Computed values

When rock-salt SrSe in Fm-3m (on the r2SCAN+rVV10 structure) is calculated with CAM-B3LYP, the calculated smallest direct gap is 6.60 eV. Measurements on it find a smallest direct gap of 4.47 eV (single crystal, optical spectra).

When MnPS₃ (manganese thiophosphate) in C2/m, #12 is calculated with DFT (r2SCAN), the calculated band gap Eg is 1.99 eV. Experiment gives MnPS3 (C2/m) a band gap of 3.0 eV (monoclinic).

We ran B3LYP on Bi₄Ge₃O₁₂ (bismuth orthogermanate) in I4̄3d, #220 and found that its ε_inf is 3.85. In the lab, Bi4Ge3O12 (I-43d) shows an electronic permittivity of 4.335 (cubic eulytite, single crystal, 300 K, IR reflectivity).

We ran B3LYP on KBiSe₂ in R3̄m, #166 (at the r2SCAN+rVV10 geometry) and found that its calculated smallest direct gap is 2.49 eV. Experimentally, KBiSe2 (alloy, Fm-3m) has a band gap of 0.84 eV (diffuse reflectance).

We ran B3LYP on orthorhombic osmium diboride in Pmmn, #59 and found that its mean atomic volume is 9.3 Å³ per atom. Experiment gives OsB2 (Pmmn) a volume of 9.14 Å³/atom (diffraction).

When BN in F-43m is calculated with RPBE (remark: without LO-TO splitting), the highest Γ-point phonon frequency is 1012 1/cm. When it is measured, the highest zone-centre phonon is 1054 cm⁻¹.

We ran RPBE on CuNb3O8 in P21/c and found that its formation energy is -2.18 eV/atom.

We ran DFT (r2SCAN) on D022 TiAl3 in I4/mmm and found that its lattice constant a is 3.824 Å and its lattice parameter c is 8.562 Å. When it is measured, a = 3.85, c = 8.6 Å (TiAl3 type (DO22)).

When Ag₇PbP₃S₁₂ in P2₁/c, #14 is calculated with B3LYP (remark: it relaxed far from the starting structure), the mean atomic volume is 24.9 Å³ per atom. Experiment gives it a volume of 21.37 Å³/atom (293 K, diffraction).

We ran PBE+D3 on hafnium tin carbide MAX phase and found that its c33 is 257 GPa, its c44 is 106 GPa and its c66 is 97.1 GPa.

When cubic silicon diphosphate in Pa3̄, #205 is calculated with vdW-DF3-opt2 (remark: without LO-TO splitting), the highest Γ-point phonon frequency is 1316 1/cm. In experiments on it, the highest zone-centre phonon is 1234 cm⁻¹ (cubic, polycrystal, Ag mode, Raman spectroscopy).

When MnSiO3 in P21/c is calculated with revTPSS, Reuss's bound, as under hydrostatic pressure, the compression modulus is 74 GPa. In the lab, MnSiO3 (P21/c) shows a bulk modulus of 102 GPa (clinopyroxene P21/c).

When wurtzite AlN in P63mc is calculated with B3LYP (remark: the highest of several in any direction), the long-wavelength LO phonon frequency ωLO is 922 1/cm. Experimentally, it has a zone-centre LO phonon of 916 cm⁻¹ (wurtzite, E1).

When D024 TiNi₃ is calculated with LAK, the c33 is 389 GPa, the c44 is 80.8 GPa and the c66 is 100 GPa.

We ran hybrid DFT (HSE06) on chalcopyrite copper aluminium disulphide in I4̄2d, #122 (r2SCAN-optimized structure) and found that its calculated band gap Eg is 3.16 eV. When it is measured, the band gap is 3.5 eV (chalcopyrite).

We ran r2SCAN+rVV10 on rhombohedral perovskite praseodymium orthoaluminate and found that its shear modulus of a randomly oriented polycrystal is 125 GPa, its E_iso is 312 GPa, its ν (polycrystalline) is 0.253, its c11 is 375 GPa, its c12 is 144 GPa and its c13 is 104 GPa.

We ran MS2 on 3C-gallium monophosphide and found that its compression modulus is 86 GPa. Experiment gives it a bulk modulus of 88.3 GPa.

When BeAlSiO₄(OH) in P2₁/c, #14 is calculated with RPBE (remark: of the electrons alone, at long wavelengths), the refraction index is 1.69 and the birefringence is 0.0179. Experimentally, it has a refractive index of 1.665 (euclase, at 589 nm, mean of highest and lowest indices) and a size of the birefringence of 0.019 (euclase, single crystal, at 589 nm).

We ran r2SCAN, corrected for spin-orbit coupling on Ba₃NiTa₂O₉ (barium nickel tantalate) in P3̄m1, #164 and found that its formation energy is -3.05 eV/atom.

We ran MS2 on MoB-type tungsten monoboride and found that its shear modulus of a randomly oriented polycrystal is 214 GPa, its E_iso is 537 GPa, its ν (polycrystalline) is 0.257, its c11 is 590 GPa, its c12 is 261 GPa and its c13 is 247 GPa. Experimentally, WB (β, orthorhombic Bf CrB-type, Cmcm) has a Young's modulus of 608 GPa.

We ran revPBE+D3 on Ti₃AlC₂ (titanium aluminium carbide 312) in P6₃/mmc, #194 and found that its formation energy is -0.81 eV/atom.

When Bi2MoO6 in P21/c is calculated with DFT (LDA), the formation energy is -1.88 eV/atom.

When α-lithium zinc orthophosphate is calculated with PBE0, the calculated smallest direct gap is 7.05 eV.

When Ce3Pd3Bi4 in I-43d is calculated with revTPSS, the longitudinal sound speed is 3.65 km/s, the transverse sound speed cT is 1.97 km/s and the Debye characteristic temperature is 226 K.